At the isotropic Eliashberg theory in PBEsol level, Li2ScTiB6 (P-6m2) shows an isotropic Eliashberg T_c of 0.6 K. At the r2SCAN, at 300 K with vibrations level, WPt₃ (P6₃/mmc) shows a phonon-corrected volume V at 300 K from the r2SCAN meta-GGA of 15.39 A^3/atom. At the DFT-HSE06 level, Sc₁₀O₆Se₉ (C2/m) (temperature: 300) shows a BTE-calculated κ_latt in the direction of easiest heat flow at 300 K (DFT-HSE06) of 3.94 W/(m·K), a κ_L,avg (300 K, isotopically pure, BTE, HSE06) of 3.54 W/(m·K), a Γ_4ph/Γ_total of heat-carrying modes (300 K, BTE, HSE06) of 4.7 %, a phonon mean free path at 50% cumulative lattice thermal conductivity at 300 K (BTE, HSE06) of 39.6 nm, a κ_L along a at 300 K (HSE06, BTE) of 3.60 W/(m·K) and a lattice contribution to the thermal conductivity along b at 300 K (Boltzmann transport, HSE06 hybrid functional) of 2.97 W/(m·K). At the Boltzmann equation in the hybrid HSE06 level, Cu₃Ta₇O₁₉ (P1̄) (temperature: 300) shows a directionally averaged HSE06 κ_L at 300 K of 3.37 W/(m·K), a phonon thermal conductivity κ_ph in the direction where it is lowest, from the Boltzmann equation with HSE06 at 300 K of 2.72 W/(m·K), a ratio of largest to smallest principal lattice thermal conductivity at 300 K from the phonon Boltzmann equation at the HSE06 level of 1.50, a mode-averaged phonon linewidth normalized by frequency at 300 K with the HSE06 hybrid functional of 2.8 % and a coherence fraction κ_C/κ_L at 300 K (HSE06, BTE) of 22.58 %. At the r2SCANh level, barium orthogermanate (Ba₂GeO₄) (Pnma) shows a calculated minimum vertical gap between the valence and conduction bands of 5.89 eV, a calculated density of 5.79 g/cm3 and an energy above the lowest-energy combination of other phases of -62 meV per atom. Measurements on it find a density of 5.71 g/cm³ (orthorhombic). At the DFT-r2SCAN level, PaTa2B3O12 (C2/c) shows a calculated density of 8.09 g/cm3, an energy above the lowest-energy combination of other phases of 183 meV per atom and an atomization energy per atom of 7.04 eV per atom. At the DFT-r2SCAN level, Ba₃Ag₈ (P6̄m2) shows a volume of 28.0 A^3/atom. At the perturbation theory (r2SCAN) level, Sn2As3P (Cm) (temperature: 900, bands: hse06, carriers: holes, doping: 19) shows a high-frequency dielectric constant used as input to AMSET of 14.7. According to DFT-HSE06, La₂MgZrS₆ (P2₁/c) has a calculated energy gap of 2.49 eV. At the r2SCAN+rVV10 level, Li₂Ge₂TeSe₂ (R3̄m) shows a bulk modulus B_0 of 50 GPa. According to DFT-r2SCAN, Al₄Rh₂O₉ (C2/m) has a lattice thermal conductivity along the most conductive direction at 300 K (BTE, r2SCAN) of 43.47 W/(m·K). According to r2SCAN+rVV10, SnGeTe2 (R3m) (temperature: 300) has a lattice thermal conductivity κ_L in the c direction at 300 K from the phonon BTE with the r2SCAN functional of 1.43 W/(m·K). According to DFT-r2SCAN, MgSi2B2O8 (Pnma) has a net magnetic moment μ of 0.00 μ_B/atom. At the DFT-r2SCAN level, CuZnTiO₄ (Imma) shows a calculated energy gap of 1.18 eV. According to r2SCAN with the coupling to phonons, Nb₆InSi (F4₁32) has a linear specific heat coefficient at the r2SCAN level of 53.91 mJ/(mol K²). At the DFT-r2SCAN level, BeTaTe (Cmcm) shows a calculated density of 9.05 g/cm3, an energy above the lowest-energy combination of other phases of 87 meV per atom, an atomization energy per atom of 4.99 eV per atom and a DOS(E_F) of 0.42 per eV per atom. At the r2SCANh level, BaHfTe₃ (Pnma) shows an E_f of -1.49 eV per atom. According to DFT-r2SCAN, NiAlSi (Ima2) has a calculated density of 4.91 g/cm3, an energy above the lowest-energy combination of other phases of 173 meV per atom, an atomization energy per atom of 4.66 eV per atom and a DOS(E_F) of 0.32 per eV per atom. According to r2SCAN+U, lanthanum dititanate (La₂Ti₂O₇) (P2₁) (temperature: 300) has a phonon thermal conductivity in the c direction at 300 K from the BTE with r2SCAN+U force constants of 1.24 W/(m·K). At the DFT-r2SCAN level, chromium diboride (CrB₂) (P6₃/mmc) shows a calculated energy gap of 0.00 eV. Measurements on CrB2 (P6/mmm) find a band gap of 0 eV (a metal, no gap). At the DFT-r2SCAN level, Ag3HgVO4 (R3m) shows a calculated density of 6.43 g/cm3, an energy above the lowest-energy combination of other phases of 40 meV per atom and an atomization energy per atom of 3.93 eV per atom. At the DFT-r2SCAN level, CsCl-type ZrZn shows a volume of 18.4 A^3/atom. Measurements on it find a volume of 18.56 Å³/atom (diffraction). At the DFT-r2SCAN level, the (101̄2) surface of ScAlTeO₆ (P312) (remark: may be polar) shows a surface formation energy of 1.69 J/m². According to DFT-r2SCAN, ScMo₂C₂H (Imm2) (spin-orbit: if heavy) has an ω_log (r2SCAN, with any SOC correction) of 25.6 meV, a clean-limit λ_L (r2SCAN, SOC-corrected where applicable) of 60 nm, a clean-limit coherence length (r2SCAN, with any SOC correction) of 33 nm, a relative width of the superconducting gap distribution on the Fermi surface in r2SCAN, with any spin-orbit coupling correction of 52 % and a λ × mean-squared phonon energy from r2SCAN (SOC correction included, if any) of 1511 meV². According to Ziman's formula (on r2SCAN's electron-phonon coupling, with PBEsol's spin-orbit correction), Zr₂Sn (P6₃/mmc) (spin-orbit: if heavy) has a temperature coefficient of the phonon-limited resistivity at 300 K (r2SCAN, with any spin-orbit correction) of 0.359 % per K. According to r2SCAN's bands fitted to HSE06's (with spin-orbit coupling), CsScTe₂ (R3̄m) (temperature: 600, bands: hse06, doping: 21) has a band gap E_g used in the calculation (HSE06 including spin–orbit interaction, overlap counted as negative) of 1.21 eV. At the r2SCAN+rVV10 level, Nd₂CuSbSe₅ (Pnma) shows a modulus of elasticity in shear of 25 GPa and a Young's modulus of elasticity of 67 GPa. According to Boltzmann equation in PET-MAD, on a structure that the potential relaxed and DFT didn't, Cs₂InGaO₄ (Pbca) (temperature: 300) has a Tr(κ_L)/3 at 300 K (BTE, ML interatomic potential) of 0.80 W/(m·K), a κ_ph at 300 K along the most thermally conductive direction, from the BTE using a machine learning potential (MLP) of 0.86 W/(m·K), a lowest directional lattice thermal conductivity at 300 K from the Boltzmann transport equation with a machine-learning interatomic potential of 0.70 W/(m·K), a ratio of κ_L along the most conductive direction to that along the least conductive at 300 K (Boltzmann transport, ML interatomic potential) of 1.22, an isotropic average of κ_l at 300 K in the absence of isotopic disorder (MLFF-based Boltzmann transport calculation) of 0.80 W/(m·K) and a mean relative phonon linewidth at 300 K (BTE, machine-learning potential) of 7.51 %. At the DFT-HSE06 level, Tm₂TeS₂ (Immm) (remark: 4f levels left out) shows a calculated energy gap of 2.46 eV. At the DFT-HSE06 level, LiCuSn₂Te₂Se (P6₃mc) shows a calculated minimum vertical gap between the valence and conduction bands of 1.02 eV and a calculated density of 5.99 g/cm3. According to DFT-r2SCAN, the (32̄1̄2) surface of Cu₄Ti₁₁S₂₄ (R3̄) has a surface formation energy of 0.43 J/m². According to r2SCAN+U, with HSE06's ε∞, CaMn(CO₃)₂ (P3̄) has an ε_s of 6.9.